Simulation summary

At the DFT (PBEsol) level, rhombohedral CoCrLa2O6 in R-3, #148 shows a largest local spin magnetic moment μ_spin of 2.247 μ_B. According to SevenNet-0+D3(BJ) (machine-learned potential), Zn_Ag in monoclinic AgAuF5 in C2/c, #15 (1 of 4 replaced) has an energy of substitution of -3.2 eV. According to HSE06 hybrid DFT, the (100) face of tetragonal CoRh in I4_1/amd, #141 (film 3.6 angstroms in thickness) (remark: doubtful: it includes the strain energy of another functional's geometry) has a surface formation energy of 1.9 J/m2. At the r2SCAN+rVV10 level, Se substituting for S (site 2 of 5) in TaW3S5Te3 in Pm (1 in 10) shows a cell length a of 5.757 angstrom, a length of lattice vector b of 3.341 angstrom, a c-axis lattice parameter of 13.41 angstrom, an average distance from the dopant site to its 3 nearest neighbors of 2.566 angstrom and a relative change in volume per atom of 1.200 %. At the HSE06 hybrid DFT level, Sb_Te (next to 1 Pt and 2 V) in a sheet of PtTe6V2 (1 of 18 replaced) shows an energy of substitution of 0.9 eV. At the vdW-DF3-opt1 level, tetragonal Al3W in I4/mmm, #139 shows an electronic density of states near the Fermi level (within about 0.4 eV) of 0.660 states/eV per atom. According to r2SCAN meta-GGA, Be_Si (site 2 of 2) in coesite (silicon dioxide) (1 of 8 replaced) has a M_tot per cell of 2 μ_B and a largest local spin magnetic moment μ_spin of 0.421 μ_B. According to TASK, a sheet of monoclinic Bi2I2STe in Pm, #6 (number of layers: 3) (remark: doubtful) has an EA of 5.1 eV. According to r2SCAN+SOC, the (10-11) face of rhombohedral Ag4In in R-3m, #166 (film 7.7 angstroms in thickness) (remark: doubtful: it includes the strain energy of another functional's geometry) has a surface formation energy of 0.7 J/m2. At the r2SCAN-L level, trigonal C4MoSi2Ta in P3m1, #156 (remark: doubtful: it includes the strain energy of another functional's geometry) shows a heat of formation of 0.0 eV per atom. According to r2SCAN+SOC, Hf_Cu^{0} in cubic Cu4HfZn in F-43m, #216 (24-atom simulation cell) has an electronic density of states near the Fermi level (within about 0.4 eV) of 0.415 states/eV per atom. At the PBEsol+D3(BJ) level, V_S^{0} (site 1 of 2) in triclinic S2Sb6Se4Te3 in P1, #1 (30-atom simulation cell) shows a computed HOMO-LUMO energy gap ΔE_HL of 0.097 eV. At the GAM level, the (11-20) face of rhombohedral Cd3S2Te3Zn2 in R3m, #160 (film 4.3 angstroms in thickness) shows an EA of 3.4 eV. At the MS1 level, a sheet of InAlSe3 shows a computed maximum gap around the Fermi energy of 1.628 eV and a computed HOMO-LUMO energy gap ΔE_HL of 1.628 eV. According to r2SCAN meta-GGA, V_Co^{0} (site 4 of 4) in trigonal Co8Mg3Nb in P3m1, #156 (36-atom simulation cell) has an electronic density of states near the Fermi level (within about 0.4 eV) of 0.821 states/eV per atom, a near-E_F spin polarization of -46.87 %, a M_tot per cell of 34.83 μ_B and a largest local spin magnetic moment μ_spin of 1.852 μ_B. At the HSE06 hybrid DFT level, a neutral H interstitial in NbWTi2O8 in Cmm2 (24-atom cell) shows an electronic density of states near the Fermi level (within about 0.4 eV) of 0.312 states/eV per atom. According to r2SCAN meta-GGA, the (001) surface of SrIr4Ga2Ge4 in I-42m (4.5 Å film) has a surface formation energy of 1.7 J/m2. According to HSE06 hybrid DFT, tetragonal AgMn2Se4Sn in I-42m, #121 has a largest local spin magnetic moment μ_spin of 4.347 μ_B. According to HSE06 hybrid DFT, O_Cl (site 1 of 3) in orthorhombic Cl5Cs2ISn2 in Amm2, #38 (1 of 20 replaced) (remark: doubtful: the run may have ended in a false, metastable or unconverged electronic or spin state) has a computed maximum gap around the Fermi energy of 2.011 eV and a computed HOMO-LUMO energy gap ΔE_HL of 0.000 eV. At the HSE06 hybrid DFT level, the (100) face of orthorhombic Hg3STe2 in Imm2, #44 (film 11.2 angstroms in thickness) (remark: doubtful: it includes the strain energy of another functional's geometry) shows a surface formation energy of 0.1 J/m2. According to DFT (PBEsol), V_F^{0} in tetragonal gadolinium fluorosulfide in P4/nmm, #129 (24-atom simulation cell) has a computed maximum gap around the Fermi energy of 0.722 eV and a computed HOMO-LUMO energy gap ΔE_HL of 0.000 eV. In experiments on undoped GdSF (P4/nmm), the band gap is 2.53 eV (optical absorption edge). According to HSE06 hybrid DFT, the (010) face of orthorhombic BaBi2Sn in Cmcm, #63 (film 12.3 angstroms in thickness) has an electronic density of states near the Fermi level (within about 0.2 eV) of 0.273 states/eV per atom. According to r2SCAN meta-GGA, Bi_Mg in hexagonal magnesium diboride (with 12.5% bismuth) has a cell length a of 3.101 angstrom, a c-axis lattice parameter of 3.618 angstrom, an average distance from the dopant site to its 12 nearest neighbors of 2.630 angstrom and a relative change in volume per atom of 5.208 %. At the vdW-DF2 level, Cd_Zn in tetragonal AgCuGeTe4Zn in I-4, #82 (1 of 5 replaced) (remark: doubtful: it includes the strain energy of another functional's geometry) shows an energy of substitution of 0.1 eV. According to HSE06 hybrid DFT, trigonal As4Cu4Sr3 in P-3m1, #164 has an electronic density of states near the Fermi level (within about 0.4 eV) of 0.309 states/eV per atom. At the OFR2 level, orthorhombic MoSeTe in Pnnm, #58 shows a computed bandgap energy of 0.9 eV. At the r2SCAN+SOC level, K incorporated on the Rb sublattice in RbH2SeI in Pmma, No. 51 (1/8 substitution) (remark: doubtful: it includes the strain energy of another functional's geometry) shows an energy of substitution of 0.1 eV. According to DFT (PBEsol), rhombohedral HfN7V3Zr3 in R3m, #160 has a heat of formation of -1.5 eV per atom. According to DFT (PBEsol), the (110) face of tetragonal Mg3Y2 in P4/mmm, #123 (film 7.9 angstroms in thickness) has an electronic density of states near the Fermi level (within about 0.2 eV) of 1.081 states/eV per atom. At the r2SCAN+SOC level, a neutral Sr-on-Bi antisite in Sr6PtBi2 in P-62m (27-atom cell, from the pure elements) (remark: doubtful: it includes the strain energy of another functional's geometry) shows an E_f of 4.0 eV. At the HSE06 hybrid DFT level, H_i^{0} in trigonal Ag3C6CdKN6 in P312, #149 (34-atom simulation cell) shows a maximum host-atom displacement of 0.494 angstrom. According to r2SCAN meta-GGA, the (11-20) face of hexagonal AsLaNZn in P6_3mc, #186 (film 4.0 angstroms in thickness) has an electronic density of states near the Fermi level (within about 0.2 eV) of 0.931 states/eV per atom.